Simulation summary

## Al3B5Sb8 (Pm)
LDA results
volume: 20.7 Å³/atom

## Er2Fe17C (C2/m)
GGA-PBE results
volume: 12.9 Å³/atom

## CuCo2AlO4 (C2/m)
LDA results
volume: 9.6 Å³/atom

## Zn2SnGeO6 (R3), biaxial ε_∥ = -2%, (0001) plane
rigid-ion Morse (force field) results
volume: 10.2 Å³/atom

## SnGe2S3 (Cm)
PET-OMAD-S (machine-learned potential) results
volume: 21.1 Å³/atom

## LaY5Ta2O14 (C2/m)
GGA-PBEsol results
volume: 13.1 Å³/atom

## Hg2AuBi (F-43m), under an applied pressure of 3 GPa
PET-OMat-S (machine-learned potential) results
volume: 23.4 Å³/atom

## BaSrZr2O6 (P4/mmm)
SevenNet-l3i5 (machine-learned potential) results
volume: 15.1 Å³/atom

## Al3B3N4As2 (P3m1), under an applied pressure of 3 GPa
PET-OMAD-S+D3(BJ) (machine-learned potential) results
volume: 10.8 Å³/atom

## B2 iron rhodium
MACE-MPA-0 (machine-learned potential) results
volume: 13.7 Å³/atom
measured: volume 13.41 Å³/atom (diffraction)

## LaTiAl2O6 (I-42m)
GGA-PBE results
volume: 10.3 Å³/atom

## LaYV2O6 (P4/mmm)
MACE-MPA-0 (machine-learned potential) results
remark: not the ground state
volume: 12.1 Å³/atom

## Ni4FePt3 (I4/mmm)
r²SCAN results
volume: 12.7 Å³/atom

## Ti6GaBSb (P-6)
GGA-PBE results
volume: 16.1 Å³/atom

## Ni3PdGe4 (Pm)
GGA-PBE results
volume: 14.7 Å³/atom

## MnNi3 (P4/mmm)
GGA-PBE results
remark: not the ground state
volume: 11.0 Å³/atom
measured: MnNi3 (Pm-3m): volume 11.60 Å³/atom (diffraction)

## Li3SnC2 (Imm2), at 2 GPa
vdW-DF-C09 results
volume: 15.9 Å³/atom

## MnZnS2 (Cm)
GGA-PBEsol results
volume: 19.6 Å³/atom

## CuAgBr2 (R3m), -1% [0001] uniaxial strain
PET-OMat-S (machine-learned potential) results
volume: 26.7 Å³/atom

## fcc Ir (Fm-3m)
SCAN results
volume: 13.8 Å³/atom
measured: volume 14.15 Å³/atom (diffraction)

## HfZr2MoC2N2 (Cm), +2.25% biaxial strain in the (001) plane
GGA-PBEsol results
volume: 12.4 Å³/atom

## AgPd3Zn4 (R-3m), at 2 GPa
PET-OMat-S (machine-learned potential) results
volume: 15.1 Å³/atom

## B2 ZrRu, under an applied pressure of 20 GPa
PET-OMAD-S (machine-learned potential) results
volume: 15.4 Å³/atom
measured: ZrRu (Pm-3m) at ambient pressure: volume 17.21 Å³/atom (diffraction)

## Hf3Zr3CN5 (P2/m)
PET-MAD-S 1.6 (machine-learned potential) results
volume: 12.1 Å³/atom

## ZrVMo2Si4 (Pmm2)
GGA-PBE results
volume: 15.4 Å³/atom

## CrFeB8 (P2/m), -1.5% [100] uniaxial strain
GGA-PBEsol results
volume: 7.1 Å³/atom

## AlB2N3 (Imm2)
WC results
volume: 7.3 Å³/atom

## bismuth oxysulphide (I4/mmm)
PET-OMat-S (machine-learned potential) results
volume: 18.1 Å³/atom

## TiMo (R-3m)
AM05 results
volume: 15.7 Å³/atom

## Li2CdPb (Fm-3m)
r²SCAN results
volume: 19.8 Å³/atom
measured: volume 18.71 Å³/atom (diffraction)

## BaSr2Ti3O9 (P-3m1), +0.75% biaxial strain in the (0001) plane
SevenNet-l3i5 (machine-learned potential) results
volume: 12.7 Å³/atom

## Co5Pd3 (P-6m2)
PET-OMat-S (machine-learned potential) results
volume: 12.7 Å³/atom